{"formula": "IrSeF", "sg": "P3m1", "xc": "PET-MAD-S 1.6+D3(BJ) (machine-learned potential)", "remark": "without LO-TO splitting", "highest phonon wavenumber at q = 0 (without LO–TO splitting) [1/cm]": 303}
{"formula": "InLaGe₂O₇", "sg": "C2/m", "xc": "MACE-MPA-0 (machine-learned potential)", "remark": "without LO-TO splitting", "highest phonon wavenumber at q = 0 (without LO–TO splitting) [1/cm]": 786}
{"formula": "calcium carbide", "sg": "I4/mmm", "case": "at 6 GPa", "xc": "GGA-PBEsol", "remark": "without LO-TO splitting", "highest phonon wavenumber at q = 0 (without LO–TO splitting) [1/cm]": 1877, "experiment": "CaC2 (I4/mmm) at ambient pressure: highest zone-centre phonon 1858 cm⁻¹ (Raman)"}
{"formula": "CH₇Ga₃O", "sg": "P1̄", "xc": "rVV10", "remark": "without LO-TO splitting", "highest phonon wavenumber at q = 0 (without LO–TO splitting) [1/cm]": 2078}
{"formula": "Y₂Ni₃", "sg": "Cmce", "xc": "GGA-PBEsol", "remark": "without LO-TO splitting", "highest phonon wavenumber at q = 0 (without LO–TO splitting) [1/cm]": 281}
{"formula": "Ta₄Au", "sg": "Fmmm", "xc": "MACE-MPA-0 (machine-learned potential)", "remark": "without LO-TO splitting", "highest phonon wavenumber at q = 0 (without LO–TO splitting) [1/cm]": 136}
{"formula": "Ta₂MnOs", "sg": "P4/mmm", "xc": "PET-OMat-S (machine-learned potential)", "remark": "without LO-TO splitting", "highest phonon wavenumber at q = 0 (without LO–TO splitting) [1/cm]": 214}
{"formula": "LaPtPb₂Si", "sg": "I4mm", "xc": "rev-vdW-DF2", "remark": "without LO-TO splitting", "highest phonon wavenumber at q = 0 (without LO–TO splitting) [1/cm]": 387}
{"formula": "PbSn₂ZnTe₄", "sg": "Pmm2", "xc": "SevenNet-0 (machine-learned potential)", "remark": "without LO-TO splitting", "highest phonon wavenumber at q = 0 (without LO–TO splitting) [1/cm]": 137}
{"formula": "GaBPAs", "sg": "R3m", "case": "+2.4% biaxial strain in the (0001) plane", "xc": "GGA-PBEsol", "remark": "without LO-TO splitting", "highest phonon wavenumber at q = 0 (without LO–TO splitting) [1/cm]": 709}
{"formula": "AgIn₂Br₇", "sg": "R3̄m", "xc": "SevenNet-0 (machine-learned potential)", "remark": "without LO-TO splitting", "highest phonon wavenumber at q = 0 (without LO–TO splitting) [1/cm]": 208}
{"formula": "AgCd₅", "sg": "I4/mcm", "xc": "GGA-PBEsol", "remark": "without LO-TO splitting", "highest phonon wavenumber at q = 0 (without LO–TO splitting) [1/cm]": 202}
{"formula": "RbAgSiBr₆", "sg": "P312", "xc": "SevenNet-0+D3(BJ) (machine-learned potential)", "remark": "without LO-TO splitting", "highest phonon wavenumber at q = 0 (without LO–TO splitting) [1/cm]": 380}
{"formula": "LaRu2AsP", "sg": "I4mm", "xc": "GGA-PBEsol", "remark": "without LO-TO splitting", "highest phonon wavenumber at q = 0 (without LO–TO splitting) [1/cm]": 356}
{"formula": "Cs₂RbFeF₆", "sg": "I4/m", "xc": "PET-OMat-S (machine-learned potential)", "remark": "without LO-TO splitting", "highest phonon wavenumber at q = 0 (without LO–TO splitting) [1/cm]": 449}
{"formula": "C26H18Se2", "sg": "P-1", "case": "at 1 GPa", "xc": "r2SCAN+D3(BJ)", "remark": "without LO-TO splitting", "highest phonon wavenumber at q = 0 (without LO–TO splitting) [1/cm]": 3227}